Computed values

formula, space group, case, method, remark, result, lab value
Cs4Ca2Cl4IBr3, #38, +1% uniaxial strain along [010], LDA, -, electron band mass 0.35 m_e, -
In4Ga2Se5S, P3m1, at 8 GPa, B1WC, -, calculated band gap Eg 1.50 eV, -
Hg4STe3, #156, -, PBEsol, -, lowest optical phonon frequency at Γ (imaginary shown as negative) 15.75 cm^-1, -
Pb2Sn2SeTe3, #12, -, r2SCAN, -, formation enthalpy -0.41 eV per atom, -
Gd3SbO3, #12, -, PBEsol, not the ground state, magnetic moment per atom 2.99 μ_B/atom, -
Sc2Cu2Al2InSn, Cmmm, -, LDA, doubtful: it includes the strain energy of another functional's geometry, formation enthalpy -0.36 eV per atom, -
WAg12 intermetallic, #204, -, TM, -, formation enthalpy 0.36 eV per atom, -
Pt5Se6Te4, #164, +1.5% uniaxial strain along [1-100], HSE06+D3(BJ), -, calculated band gap Eg 0.00 eV, -
MoFe2Pt, I-4m2, -, SevenNet-l3i5 (machine-learned potential), -, formation enthalpy -0.13 eV per atom, -
Na2SiN2, #12, -, PBEsol, -, calculated density 2.204 g/cc; mean nearest-neighbour (NN) spacing 1.940 angstrom; unit-cell parameter a 5.031 angstrom; lattice parameter b 5.010 angstrom; lattice parameter c 6.525 angstrom; lattice parameter β (conventional cell) 110.7 degrees, -
Ni3Fe intermetallic, #194, -, EAM (force field), -, atomic volume 10.4 A^3/atom, Ni3Fe (Pm-3m): volume = 11.14 Å³/atom (diffraction)
GeSi5, #164, -1% uniaxial strain along [0001], r2SCAN, -, calculated band gap Eg 0.57 eV, -